Simulation summary

| Formula | Symmetry | Case | Theory | Remark | Result | expt. |
|---|---|---|---|---|---|---|
| Bi4P2Se3 | P-3m1, trigonal | - | rev-vdW-DF2 | - | volume per atom 27.1 Å^3/atom | - |
| In4GaB2P7 | Imm2, orthorhombic | fixed In4GaB2As7 cell | PBEsol | doubtful: the gap is so narrow that the bands may be inverted | conduction-band effective mass 0.06 m₀ | - |
| Ba6NiAg | P-31c, trigonal | - | r²SCAN | - | enthalpy of formation -0.03 eV/atom | - |
| BaCrO4 | I4_1/a, tetragonal | -1.5% strain along [100], no Poisson relaxation | PBEsol+U | - | computed band-gap energy 2.67 eV | unstrained BaCrO4 (Pnma): optical gap 2.63 eV (at an unstated temperature) |
| ordered Cd0.75Hg0.25S0.5Te0.5 | Pmm2, orthorhombic | - | PET-MAD-S 1.6 (machine-learned potential) | - | G_VRH 14.31 GPa; VRH-averaged elastic modulus E 38.95 GPa; Poisson's ratio from the Hill-averaged bulk and shear moduli 0.361; longitudinal sound velocity vl (polycrystalline) 3.337 km/s; polycrystalline transverse sound velocity 1.556 km/s; θD^el 167.7 K | - |
| Na2MnF6 | P-31m, trigonal | AFM, alternating (0001) planes | r2SCAN+rVV10 | - | computed band-gap energy 3.61 eV | - |
| Zr2VSb | P4/mmm | - | PET-OMat-S (machine-learned potential) | - | incompressibility 110 GPa | - |
| CdInBiTe | R3m, rhombohedral | fixed CdInSbTe cell | PBEsol0 | - | computed band-gap energy 0.64 eV | - |
| In5Al2Sb7 | I-4m2, tetragonal | fixed Ga5Al2Sb7 cell | r²SCAN | - | average nearest-neighbor distance 2.654 Å; mean In-site bond distance (CN = 4) 2.696 Å | - |
| Ti2CuAl2 | R3m, rhombohedral | - | EV93 | - | electronic density of states near the Fermi level (within about 0.2 eV) 0.729 states/eV per atom | - |
| VS | Cmcm, orthorhombic | - | r²SCAN | - | volume per atom 13.3 Å^3/atom | VS (P63/mmc): volume 14.21 Å³/atom (diffraction) |
| Cu2Li2MoO4 | C2/m, monoclinic | - | r²SCAN | - | volume per atom 9.9 Å^3/atom | - |
| Cu3LaAs2 | P-3m1, trigonal | - | PBEsol | - | computed band-gap energy 0.00 eV | - |
| Ti3MnPt12 | Im-3m, cubic | - | MACE-MPA-0 (machine-learned potential) | - | volume per atom 15.3 Å^3/atom | - |
| Cs5CoSeO2 | P4/mmm, tetragonal | - | PBEsol | - | magnetic moment per atom 0.22 μB per atom | - |
| CsKPdSe2 | Imm2, orthorhombic | - | HSE06 | - | conduction-band effective mass 0.66 m₀ | - |